Formula; Symmetry; System; experiment; Theory; Remark; Result
cubic Nb4Sr3O12; Im-3; -; -; r²SCAN; -; "electron–phonon coupling constant times mean square phonon energy (r2SCAN, including any spin–orbit correction) 510 meV²; logarithmic moment ω_log of the Eliashberg spectral function at the r2SCAN level, after any spin-orbit correction 37.3 meV"
hexagonal InPtLa; P-62m; gap: HSE06; -; PBEsol, with independent particles; -; "thickness for OD 3 at 193 nm 59 nm; n_film(193 nm) 1.08; k_film(193 nm) 1.90"
hexagonal Cu3SrSi2; P6/mmm; spin-orbit: if heavy; -; r²SCAN; -; "logarithmic moment ω_log of the Eliashberg spectral function at the r2SCAN level, after any spin-orbit correction 16.0 meV; clean-limit λL (r2SCAN, SOC-corrected where applicable) 43 nm; clean-limit coherence length (r2SCAN, with any SOC correction) 372 nm; superconducting gap variation across the Fermi surface (r2SCAN, SOC-corrected where applicable) 77 %; electron–phonon coupling constant times mean square phonon energy 246.1 meV²"
monoclinic Sn2Cd2Sb3As; C2; -; -; r2SCAN+rVV10; -; formation enthalpy -0.08 eV atom⁻¹
orthorhombic PtHf6C4; Cmcm; -; -; r2SCAN+rVV10; -; "mass per unit volume 13.71 g cm⁻³; energy relative to the most stable decomposition products -2 meV atom⁻¹; cohesive energy 8.09 eV atom⁻¹; density of states at the Fermi energy 0.25 per eV per atom"
rock salt TiN; Fm-3m; -; -; r²SCAN; -; magnetization M 0.00 μB per atom
rhombohedral perovskite AlPrO3; -; -; volume = 10.78 Å³/atom (diffraction); r2SCAN, at 300 K with vibrations; -; phonon-corrected volume V at 300 K from the r2SCAN meta-GGA 10.88 A^3/atom
orthorhombic CdAsP; I212121; -; -; DD-r2SCANH with spin-orbit coupling; -; DD-r2SCANH minimum direct gap minus fundamental gap 0.58 eV
trigonal Sc6O(2-1-11) surface; P-31m; -; -; r²SCAN; -; γ_surf 1.22 J/m^2
PTeSe3; R3m; -; -; r2SCAN+rVV10; -; "mass per unit volume 5.64 g cm⁻³; energy relative to the most stable decomposition products 251 meV atom⁻¹; cohesive energy 2.65 eV atom⁻¹; density of states at the Fermi energy 0.56 per eV per atom"
KNiSbO4; Cm; -; -; r2SCAN+U; -; calculated band gap 2.27 eV
rhombohedral CdClF; R-3m; -; -; r2SCAN+rVV10; -; calculated band gap 3.62 eV
tetragonal BaSe3; P-421m; -; -; TASK; -; calculated smallest vertical gap minus fundamental gap at the TASK level 0.02 eV
tetragonal AlPd5Sb; P4/mmm; -; -; r²SCAN; -; formation enthalpy -0.58 eV atom⁻¹
KBa3Bi4O12; Pmm2; -; -; r2SCAN+rVV10; -; formation enthalpy -1.90 eV atom⁻¹
monoclinic InP3O9; Cc; -; -; r2SCAN, static, by perturbation theory; -; "largest static nonlinear optical coefficient d for parallel polarisations 0.81 pm/V; powder-averaged static SHG coefficient 0.555 pm/V"
tetragonal Ru8Fe; I4/mmm; -; -; r²SCAN; -; formation enthalpy 0.13 eV atom⁻¹
triclinic Mg11Ba6F34; P-1; -; -; r²SCAN; -; formation enthalpy -3.97 eV atom⁻¹
trigonal Mg2LaP2(0001) surface; P-3m1; -; -; PBEsol; -; WF 2.42 eV
orthorhombic TaTmB4(110) surface; Pbam; -; -; r²SCAN; -; WF 4.10 eV
cubic Cd2RhTh; Fm-3m; -; -; r²SCAN; -; formation enthalpy -0.08 eV atom⁻¹
trigonal AlMgLiH6; P321; -; -; HSE06; -; calculated band gap 4.54 eV
N-Nb2O5; -; -; -; r2SCAN with the gap of HSE06, with independent particles; -; "largest principal refractive index in the long-wavelength limit 2.17; effective single-oscillator energy 7.1 eV"
BiScS3; R3c; -; -; DD-RSH-CAM with spin-orbit coupling; -; calculated band gap 1.81 eV
Sr5Bi2O2; Ima2; (310) surface; -; r²SCAN; -; γ_surf 0.65 J/m^2
orthorhombic Al4NiBa; Pmma; -; -; r²SCAN; -; "1/α at 30.4 nm (TDDFT) 77.0 nm; 1/α at 58.4 nm (TDDFT) 21.2 nm; TD-DFT reflectivity R at λ = 30.4 nm 0.25 %; TD-DFT reflectivity R at λ = 58.4 nm 2.6 %"
orthorhombic CdNdCsTe3; Cmcm; -; -; HSE06; 4f levels left out; calculated direct gap Eg^dir 2.22 eV
tetragonal BiSr4NTe; P4/nmm; -; -; r2SCAN+rVV10; -; magnetization M 0.00 μB per atom
ZnSnN2; P3m1; -; -; r²SCAN; -; cell volume per atom 12.2 A^3/atom
orthorhombic TaTiSi; Fmmm; -; -; r²SCAN; -; line resistivity at 8 nm linewidth and 300 K (square cross-section, r2SCAN) 23.8 uOhm cm
monoclinic Sc6SeS5; C2/m; -; -; r²SCAN; -; formation enthalpy -2.06 eV atom⁻¹
cubic OsMoTa2; Fm-3m; -; -; r²SCAN; -; "mass per unit volume 16.61 g cm⁻³; energy relative to the most stable decomposition products -85 meV atom⁻¹; cohesive energy 7.82 eV atom⁻¹; density of states at the Fermi energy 0.25 per eV per atom"